Simulation summary

PtCdPb (P-43m) by SCAN → enthalpy of formation -0.26 eV/atom
TiZrSe2Te2 (Pm, #6) by PBE+D3(BJ) → enthalpy of formation -1.00 eV/atom
W4FeNiB4 (C2/m, #12) by revPBE → enthalpy of formation -0.43 eV/atom
lithium aluminum tetrabromide (LiAlBr4) (P-4m2, #115) by r2SCAN+rVV10 → enthalpy of formation -1.30 eV/atom
HoCr3Mn4O12 (Im-3, #204) by PBE+U → enthalpy of formation -2.19 eV/atom
GeSnO4 (P312, #149) by r2SCAN → enthalpy of formation -1.58 eV/atom
copper indium oxide (CuInO2) (Pna21, #33) by PBE → enthalpy of formation -0.90 eV/atom
Hf3ZrO8 (Amm2, #38) by r2SCAN → enthalpy of formation -3.85 eV/atom
Li2FCl (P4/mmm, #123) by PET-MAD-S 1.6 (machine-learned potential) → enthalpy of formation -2.45 eV/atom
FeCo2Ni (Pmmm) by PET-OMat-S (machine-learned potential) → enthalpy of formation 0.02 eV/atom
Hg2GeSe4 (Ama2, #40) by PBE (remark: doubtful: it includes the strain energy of another functional's geometry) → enthalpy of formation -0.11 eV/atom
KLaZr2O6 (Amm2, #38) by PBEsol → enthalpy of formation -3.28 eV/atom
TaNbAl6 (C2/m, #12) by LDA (remark: doubtful: it includes the strain energy of another functional's geometry) → enthalpy of formation -0.38 eV/atom
Ba2Ti2Se3Te3 (P-6m2, #187) by PBE → enthalpy of formation -1.26 eV/atom
TiNb3Rh6Al2 (P-3m1) by LAK (remark: doubtful: it includes the strain energy of another functional's geometry) → enthalpy of formation -0.63 eV/atom
BaCaPb2O6 (P4/mmm, #123) by LDA → enthalpy of formation -1.90 eV/atom
strontium metaplumbate (SrPbO3) (Pm-3m, #221) by r2SCAN (remark: doubtful: it includes the strain energy of another functional's geometry) → enthalpy of formation -1.84 eV/atom [experimental value: SrPbO3 (Pnma): formation enthalpy = -949.4 kJ/mol, or -1.968 eV/atom (powder, 298.15 K, isoperibol solution calorimetry in 6M HCl)]
MnNiO2 (Fd-3m, #227) by PW91 (remark: not the ground state; doubtful: it includes the strain energy of another functional's geometry) → enthalpy of formation -0.91 eV/atom
YLuAl2O6 (P-3m1, #164) by RPBE (remark: doubtful: it includes the strain energy of another functional's geometry) → enthalpy of formation -3.09 eV/atom
A15 Nb3Si by rSCAN (remark: doubtful: it includes the strain energy of another functional's geometry) → enthalpy of formation -0.37 eV/atom
rock-salt niobium(III) nitride by revPBE (remark: doubtful: it includes the strain energy of another functional's geometry) → enthalpy of formation -0.83 eV/atom [experimental value: NbN (phase not stated): formation enthalpy = -237.7 kJ/mol (298 K)]
VMoCrNi9 (R3m, #160) by PBE → enthalpy of formation -0.08 eV/atom
Na2Li2AsBr (R3m, #160) by PET-MAD-S 1.6 (machine-learned potential) → enthalpy of formation -0.97 eV/atom
Ga2Al2N3Sb (Pm) by PBE (remark: doubtful: it includes the strain energy of another functional's geometry) → enthalpy of formation -0.32 eV/atom